First-principles data

TiVMn2B2 [Fmm2], +3% shear strain between [010] and [100] by PBEsol -> density of states within about 0.2 eV of the Fermi energy 0.844 states/eV per atom, spin polarization near the Fermi level 9.15 %, max. atomic spin moment m_s 0.324 μ_B, total energy per atom referenced to zero strain 6.425 meV/atom, shearing stress (τ) 7.062 GPa
MgCeRu2O6 [R32], at 2 GPa by PBEsol -> unit cell dimension a 5.485 Å, c 12.48 Å, density 7.086 g/cc, mean nearest-neighbour distance 2.017 Å, Mg-site bond length averaged over the 3 nearest neighbours 2.021 Å
In4Al2P3As3 [Pmm2] by PBEsol -> calculated E_g (direct) 0.634 eV
NiBi2SiO6 [R3] by r2SCAN -> conduction-band effective mass 1.24 m_0
ScAl3N4 [Pm-3m] by r2SCAN -> cell volume per atom 9.2 Å³ per atom
AlInGa2Sb4 [P-4m2], -1.5% biaxial strain in the (100) plane by PET-MAD-S 1.6 (machine-learned potential) -> total energy per atom referenced to zero strain 4.310 meV/atom, avg. in-plane stress (+ = tension) -1.523 GPa
In5PAs3Sb [Cm] by PET-MAD-S 1.6 (machine-learned potential) -> Hill-averaged shear modulus G_H 24.85 GPa, Young's modulus E in the Hill approximation 64.72 GPa, Poisson's ratio ν_H in the Hill approximation 0.302, empirically estimated Vickers hardness 3.753 GPa, v_L (polycrystal) 4.012 km s⁻¹, transverse elastic wave velocity in the polycrystal 2.136 km s⁻¹
InN [P-6m2] by PW91 -> cell volume per atom 13.6 Å³ per atom; vs measured: InN (P63mc): volume 15.39 Å³/atom (diffraction)